With HISS, we obtain for CaGeO3 perovskite (Pnma) (+1% uniaxial strain along [001], other dimensions held) a computed VBM–CBM gap of 4.71 eV.
Calculations on Ba3 S1 Se3 Sr3 Te2 (Cm, no. 8) with PBEsol yield a longitudinal acoustic velocity (polycrystalline average) of 3.817 km s⁻¹, a polycrystalline shear wave velocity of 2.194 km s⁻¹ and an elastic Debye temperature θ<sub>D</sub> of 224.2 K.
Calculations on Mg1 Pt6 Si1 (P4/mmm, no. 123) with PBEsol yield a computed VBM–CBM gap of 0.00 eV.
Calculations on Hf1 S6 Ti1 Zr1 (P3m1, no. 156) with vdW-DF-cx (remark: doubtful) yield an electron band mass of 1.00 m_0.
With optB88-vdW, we obtain for Sc2Al3 (P4/m) a volume per atom of 18.7 A^3/atom.
With r2SCAN, we obtain for Si2CGe (Fmm2) a lattice constant a of 3.495 Å, a b lattice parameter of 8.843 Å, a c of 8.465 Å, a theoretical density of 3.574 g cm⁻³ and a ⟨d<sub>NN</sub>⟩ of 1.958 Å.
With r2SCAN, we obtain for Sr3BN3 (P4/mmm) a formation energy per atom of -1.11 eV per atom.
With HSE06, we obtain for ordered Sn<sub>0.5</sub>Si<sub>0.5</sub>O<sub>2</sub> (Cmmm, no. 65) (remark: doubtful: it includes the strain energy of another functional's geometry) a formation energy per atom of -2.12 eV per atom.
With r2SCAN+D3(BJ), we obtain for In1 S3 Si1 (P-31m, no. 162) an electron band mass of 0.23 m_0.
With LDA, we obtain for Au2 Cu2 In1 Sn1 (I4mm, no. 107) a DOS within ~0.2 eV of E<sub>F</sub> of 0.295 states/eV per atom.
Calculations on Ag1 Cd2 In1 S4 (I-42m, no. 121) (at 6 gigapascals) with PBE0 (remark: without LO-TO splitting) yield a highest phonon wavenumber at q = 0 (without LO–TO splitting) of 350 cm-1.
Calculations on C1 N1 Ti1 V1 (R3m, no. 160) (at 7.5 gigapascals) with r2SCAN+SOC yield a DOS within ~0.2 eV of E<sub>F</sub> of 0.398 states/eV per atom.
With MACE-MPA-0 (machine-learned potential), we obtain for La1 Lu1 S3 (Cmcm, no. 63) a formation energy per atom of -2.17 eV per atom.
With HSE06, we obtain for BaCaAg2Sn2 (Imm2) an elastic Debye temperature θ<sub>D</sub> of 220.7 K.
Calculations on Cd3 O2 S2 Zn1 (C2, no. 5) with HSE06 yield a volume per atom of 19.0 A^3/atom.
With r2SCAN, we obtain for K2 O1 (P4<sub>2</sub>/mnm, no. 136) a volume per atom of 25.7 A^3/atom. When K2 O1 (Fm-3m) is measured, the volume is 22.22 Å³/atom (diffraction).
Calculations on YRuO3 (Pnma) (+1.6% biaxial strain in the (010) plane) with MACE-MPA-0 (machine-learned potential) yield a strain energy E<sub>s</sub> of 5.534 meV per atom and an average in-plane stress (σ<sub>xx</sub> + σ<sub>yy</sub>)/2 (tensile > 0) of 4.687 GPa.
With r2SCAN, we obtain for Be1 Cd1 Sb4 Sn2 (I-4, no. 82) (remark: doubtful: the gap is so narrow that the bands may be inverted) an electron band mass of 0.17 m_0.
With r2SCAN, we obtain for Lu1 O8 V2 Y1 (I-4, no. 82) a theoretical density of 5.914 g cm⁻³, a ⟨d<sub>NN</sub>⟩ of 1.824 Å, a lattice constant a of 4.999 Å, a c of 11.10 Å and an avg. NN distance at the Lu site (8 neighbors) of 2.329 Å.
With HISS, we obtain for F1 O4 Ru1 Sr1 (C2/m, no. 12) a magnetic moment per atom of 0.14 μB per atom.
Calculations on Al1 In2 O6 Sc1 (R-3, no. 148) with PBEsol yield a hole conductivity effective mass (directional harmonic mean) of 2.090 m_0, a modulus of rigidity (Hill average) of 87.89 GPa, an isotropic Young's modulus in the Voigt–Reuss–Hill (VRH) scheme of 221.9 GPa, an elastic stiffness c11 of 337.3 GPa and an elastic stiffness c12 of 134.0 GPa.
With r2SCAN, we obtain for LaZrTaO6 (P42nm) a volume per atom of 13.9 A^3/atom.
With r2SCAN+rVV10, we obtain for S2 Te2 W1 Zr1 (P3m1, no. 156) (at 6 gigapascals) a DOS within ~0.2 eV of E<sub>F</sub> of 0.397 states/eV per atom.
With HSE06, we obtain for Hf1 In3 Pt3 Zr2 (Amm2, no. 38) a computed VBM–CBM gap of 0.00 eV.
With PBEsol+DMFT, we obtain for Br1 H1 S1 Ti1 (R3m, no. 160) a maximum dynamically screened moment of a d shell in the paramagnetic state of 0.043 μB and a largest instantaneous d-shell moment m<sub>inst</sub> of 1.506 μB.
With HSE06, we obtain for Nb1 Pt1 (P4/mmm, no. 123) a DOS within ~0.4 eV of E<sub>F</sub> of 0.435 states/eV per atom.
With HISS, we obtain for Ir1 Na1 Te2 (P-3m1, no. 164) (remark: without LO-TO splitting) a highest phonon wavenumber at q = 0 (without LO–TO splitting) of 200 cm-1.
With WC, we obtain for Mn4 Nb1 Ti1 (F-43m, no. 216) a DOS within ~0.2 eV of E<sub>F</sub> of 1.587 states/eV per atom, a spin polarisation in the vicinity of the Fermi level of -3.09 % and a largest local magnetic moment (spin contribution) of 0.321 μB.
Calculations on Ag3 Ba2 Ga1 (Pmm2, no. 25) with HSE06 yield a formation energy per atom of -0.29 eV per atom.
With r2SCAN+rVV10, we obtain for S2 Se2 Sn1 W1 (R3m, no. 160) a volume per atom of 21.7 A^3/atom.
Calculations on Ca1 Mn2 O8 (P-3m1, no. 164) with LDA (remark: without LO-TO splitting) yield a highest phonon wavenumber at q = 0 (without LO–TO splitting) of 1022 cm-1.
With HSE06, we obtain for Ca1 Ga4 La1 (Imm2, no. 44) a volume per atom of 22.4 A^3/atom.